Calculated properties

Bi(Ge) in Li2ZnGeS4 in Pc, No. 7 (1 of 4 replaced) was studied in PBEsol, where its substitution energy equals 1.79 eV.

Within PBEsol+DMFT, MgCo5Ga4 in P4/mmm, No. 123 is found to have a largest paramagnetic-state d-shell local moment at long times of 0.172 μ_B, a largest instantaneous d-shell magnetic moment of 1.374 μ_B and a QP mass enhancement of 1.455.

Within HISS, Ca2Cr2O5 in Cm, No. 8 (remark: not the ground state) is found to have a theoretical widest gap in the density of states around EF of 3.130 eV, a theoretical E_gap (HOMO-LUMO) of 3.130 eV and a largest local magnetic moment (spin contribution) of 2.565 μ_B.

Ti6CoS2 in P-62m was studied in HSE06 (remark: doubtful: it includes the strain energy of another functional's geometry), where its formation energy per atom equals -0.80 eV/atom.

In the lab, bulk LiI (Fm-3m) shows a band gap of 6.0 eV. rock-salt LiI(110) (10.5 Å thick) was studied in r2SCAN, where its theoretical minimum direct energy gap equals 4.302 eV.

Mn(Zn) (site 3 of 4) in MgZn2O3 in Amm2, No. 38 (1 of 8 replaced) was studied in HSE06 (remark: doubtful: it includes the strain energy of another functional's geometry), where its substitution energy equals -0.78 eV.

Within HSE06, Nb6WPt(100) in I4/mmm, No. 139 (9.2 Å thick) is found to have a theoretical VBM–CBM gap of 0.00 eV.

Within MACE-MPA-0 (machine-learned potential), Rb2MgZnAu2Te4 in C222, No. 21 is found to have a GH of 5.04 GPa, a polycrystalline Young's modulus (Hill) of 13.66 GPa, a max. Γ phonon freq. (computed cell) of 231.4 cm^-1, an enthalpy of mixing ΔH_mix from the Cmme end members RbMgAuTe2 and RbZnAuTe2 of -2.340 meV atom⁻¹, a Poisson's ratio νH in the Hill approximation of 0.355 and a longitudinal wave velocity of the polycrystalline aggregate of 2.030 km/s.

In the lab, SiO2 (P1) shows a volume of 14.74 Å³/atom (diffraction). SiO2 in P1, No. 1 was studied in HSE06, where its volume equals 17.1 Å^3/atom.

Within r2SCAN+SOC, Mg2PtPd3 in Cmmm, No. 65 is found to have a N(E) within ~0.2 eV of EF of 0.430 states/eV per atom.

Within HSE06, CaZr4Zn5(110) in P4/mmm, No. 123 (7.1 Å thick) (remark: doubtful: it includes the strain energy of another functional's geometry) is found to have a surface formation energy of 1.49 J m-2.

Within GAM, Co substituting for Au in L12 AuCu3 in Pm-3m (1 in 8) (remark: doubtful: it includes the strain energy of another functional's geometry) is found to have a substitution energy of 0.83 eV.